First-principles data

Crystal, Symmetry, Case, Functional, Remark, Conduction-band effective mass [m₀], expt.
TiSiO₄, #5, -, WC, doubtful, 1.92, -
Mo₄S₃Se₅, #6, +0.5% uniaxial strain along [100], GFN1-xTB (tight binding), doubtful: it relaxed to a cell whose proportions differ from the given one's by over 8%, 0.98, -
Ruddlesden-Popper Sr₂ZrO₄, #139, "+2.4% biaxial strain in the (001) plane, other dimensions held", RPBE, doubtful, 0.59, -
Ba3HfZr2O9, P4/mmm, -, r²SCAN, -, 0.53, -
ScIn₂GaO₆, #146, -, AM05, -, 0.27, -
RbLiO₈Br₂, #160, -, PBE+D3(BJ), -, 1.03, -
wurtzite CdTe, -, -, GGA-PBE, -, 0.05, CdTe (F-43m): electron mass = 0.096 m_e
GeBi₂Te₄, #166, -, rev-vdW-DF2, -, 0.12, -
monoclinic AlNbO₄, #12, -, GGA-PBEsol, doubtful, 1.29, -
GeSn₅N₈, #216, -, GGA-PBEsol, -, 0.10, -
AgCu5I6, Pm, -, GFN1-xTB (tight binding), -, 0.19, -
WMoSSe₃, #156, +3% biaxial strain in the (0001) plane, GFN1-xTB (tight binding), -, 0.88, -
GaAl3O6, Cm, +1% uniaxial strain along [100], WC, -, 0.34, -
WSSe, #164, -, PBE+D3(BJ), -, 0.50, -
orthorhombic ZnSiN₂, -, +1% biaxial strain in the (001) plane, PBEsol+D3, -, 0.32, -
Cs₂SiCl₂F₄, #139, "+1% biaxial strain in the (110) plane, other dimensions held", GGA-PBEsol, -, 0.50, -
GeSi₂O₆, #21, +0.8% biaxial strain in the (010) plane, GGA-PBEsol, -, 0.54, -
Zn₂SnO₄, #55, +1% biaxial strain in the (001) plane, LAK, -, 0.22, unstrained Zn2SnO4 (Fd-3m): electron mass = 0.23 m_e
SnGeSSe3, P3m1, -, r2SCAN+D3(BJ), -, 0.38, -
alpha-Si₃N₄, -, +1% uniaxial strain along [1-100], GGA-PBEsol, -, 0.69, "Si3N4 (amorphous): electron mass = 0.5 m_e (film, approximate value)"
Pb₂ZrTiO₆, #123, -, rSCAN, doubtful, 0.81, -
Cu₂AlGaO₄, #164, -, GGA-PBEsol, -, 0.54, -
ZrSiC₂, #186, -, GGA-PBE, -, 0.48, -
NiAs-type BaO, -, -2.4% uniaxial strain along [1-100], AM05, doubtful, 0.50, "unstrained BaO (phase not stated): electron mass = 0.59 m_e (600 K, Hall mobility)"
Rb₂PtS₂, #71, -1.2% uniaxial strain along [100], GGA-PBE, -, 0.69, -
Mg2CdZnO4, Pm, +3.38% shear strain between [001] and [010], GGA-PBEsol, -, 0.22, -
InGaSSe, #156, +3% biaxial strain in the (0001) plane, PBE+D3(BJ), doubtful: the gap is so narrow that the bands may be inverted, 0.07, -
Y₂InGaO₆, #187, -, BLYP, -, 0.39, -
Ge₂ZrSnO₆, #123, -, r²SCAN, -, 0.31, -
anti-bixbyite Be₃P₂, -, -, r²SCAN, -, 0.30, -
Al₃Se₂S, #8, -, PBE+D3(BJ), doubtful, 0.45, -
GaAl2As3, Imm2, "-3.6% uniaxial strain along [100], other dimensions held", DFT-LDA, doubtful, 0.31, -